Calculated properties

| Crystal | Space group | System | Method | Remark | Result | lab value |
|---|---|---|---|---|---|---|
| KNaCa2Br6 | R3 | - | GGA-PBEsol | - | static k value 6.7 | - |
| LaScS2 | P4/mmm | - | MACE-MPA-0 (machine-learned potential) | - | K0 82 GPa | - |
| VF5 | Cc | - | r2SCAN+D3(BJ) | doubtful: two programs disagree under rVV10 | average volume per atom 13.9 Å³ per atom | VF5 (Pnma): volume = 14.16 Å³/atom (diffraction) |
| HgGaSSe | R3m | - | HSE06+D3(BJ) | - | DOS within ~0.2 eV of EF 0.449 states/eV per atom | - |
| K4Cu4SeS3 | Imm2 | - | GGA-PBEsol | - | orientationally averaged effective hole mass (harmonic average) 0.211 m₀; Hill shear modulus 28.02 GPa; Young's modulus (Voigt–Reuss–Hill average) 69.80 GPa; highest Gamma-point phonon wavenumber of the calculated cell 324.8 1/cm; ΔH_mix relative to KCuSe (P63/mmc) and KCuS (P63/mmc) 4.356 meV per atom; νH 0.245 | - |
| CuAl5 | P2/m | - | MS-PBEl | - | average volume per atom 15.5 Å³ per atom | - |
| MgHgSn2As2P2 | C2 | - | GGA-PBEsol | - | Hill shear modulus 24.86 GPa; Young's modulus (Voigt–Reuss–Hill average) 65.14 GPa; highest Gamma-point phonon wavenumber of the calculated cell 345.2 1/cm; ΔH_mix relative to MgHgSn2As4 (I-4) and MgHgSn2P4 (I-4) 2.723 meV per atom; νH 0.310; isotropic aggregate VP 4.117 km s⁻¹ | - |
| TiCr5 | C2/m | -1.6% biaxial strain in the (010) plane | MACE-MPA-0 (machine-learned potential) | - | average volume per atom 12.2 Å³ per atom | - |
| Nb5W | Cmmm | - | GGA-PBEsol | - | average volume per atom 17.1 Å³ per atom | - |
| ScInAl2N4 | P2/m | - | mBJ | - | computed electronic band gap 2.66 eV | - |
| Cu6TaVSe8 | P-4m2 | - | r²SCAN | - | average volume per atom 22.2 Å³ per atom | - |
| RbLiBr2 | Immm | +1.5% uniaxial strain along [100] | MACE-MPA-0 (machine-learned potential) | - | average volume per atom 33.6 Å³ per atom | unstrained RbLiBr2 (Cmcm): volume = 31.56 Å³/atom (diffraction) |